Simulation summary

NbSn2Te6 (niobium tin telluride) [C2/m] | TASK | calculated band gap 0.00 eV
In6AlAs7 (indium aluminum arsenide) [R3m] | GW (G₀W₀@r2SCAN) | calculated band gap 0.60 eV
AlIn5P6 (aluminum indium phosphide) [P31m] | HSE06 | calculated band gap 1.85 eV
ZnCuAg3 [Cm] | HSE06 | calculated band gap 0.00 eV
BaFeSeO6 [C2], ↑↑↓↓ spin order | LDA+U | calculated band gap 0.00 eV
beta-SnSe [Cmcm], pressurized to 1 GPa | r2SCAN+rVV10 | calculated band gap 0.20 eV; vs measured: SnSe (orthorhombic (GeS-type, Pnma)) at ambient pressure: band gap = 0.99 eV (single crystal, 20 K, x-polarised optical absorption)
SrPb2Te3 [Immm] | HSE06 | calculated band gap 1.71 eV
famatinite-type In3GaAs4, under uniaxial strain of -1.5% in the [001] direction | r2SCAN | calculated band gap 0.21 eV; vs measured: unstrained In0.75Ga0.25As (alloy, F-43m): band gap = 0.57 eV (12 K, band-to-band photoluminescence peak)
Cd3Be2SSe4 [R3m] | PBEsol | calculated band gap 0.88 eV
Ag2Sc2Te3Se [Pc] | HSE06 | calculated band gap 2.41 eV
Mg2Ti2Ir2InAl [P-4m2], +0.5% isotropic strain within the (001) plane | HSE06 | calculated band gap 1.26 eV
SrCuSe2 (strontium copper selenide) [Cmcm] | N12 | calculated band gap 0.00 eV
Hf3Ge2 (hafnium germanide) [P4/mbm], pressurized to 5 GPa | MS-PBEl | calculated band gap 0.00 eV; vs measured: Hf3Ge2 (P4/mbm) at ambient pressure: band gap = 0 eV (metallic, no gap)
InAl3P2Sb2 [Cmm2] | r2SCAN+D3(BJ) | calculated band gap 0.84 eV
Cu2AlBSe4 [Ama2] | PBEsol0 | calculated band gap 1.65 eV
Ti5SnSi2 (titanium tin silicide) [I4/mcm] | PBEsol | calculated band gap 0.00 eV
double perovskite Sr2CuWO6 | r2SCAN | calculated band gap 0.00 eV
L10 TiAl, +2.25% uniaxial deformation along [110], cell otherwise fixed | LDA | calculated band gap 0.00 eV; vs measured: unstrained TiAl (phase not stated): band gap = 0 eV (metallic, no gap)
Sr2MgO2I2 [C2/m] | mBJ | calculated band gap 4.91 eV
Cd3Zn2STe4 [Cm] | HSE06 | calculated band gap 1.58 eV
Tl4SSe [C2/m] | TASK | calculated band gap 0.42 eV
C13H16Ru [P-1] | r2SCAN0 | calculated band gap 5.08 eV
NbPt3 intermetallic [P21/m], -3.6% isotropic strain within the (010) plane | GAM | calculated band gap 0.00 eV
C14H12O8S4 [P-1], under uniaxial strain of +1.2% in the [100] direction | HSE06+D3(BJ) | calculated band gap 1.64 eV
SrCuTeF [P4/nmm] | PBEsol | calculated band gap 1.43 eV
Cs2BaCd2Se4 [C2/m] | WC | calculated band gap 1.41 eV
CrP2Se6 [R3], +3% biaxial strain in the (0001) plane | HSE06 | calculated band gap 0.00 eV
Tl3Bi3Te5Se [Cm] | HISS | calculated band gap 1.00 eV
IrGeTe4 [P2/m], cell parameters taken from IrSnTe4 | r2SCAN+rVV10 | calculated band gap 0.00 eV
YGa3Al2N6 [C222] | r2SCAN | calculated band gap 2.52 eV
Sc4AsS4 [C2/m], under uniaxial strain of +4.5% in the [100] direction | r2SCAN+D3(BJ)-ATM | calculated band gap 0.00 eV
CCl3F3Ge [C2/m] | r2SCAN+D3(BJ) | calculated band gap 5.23 eV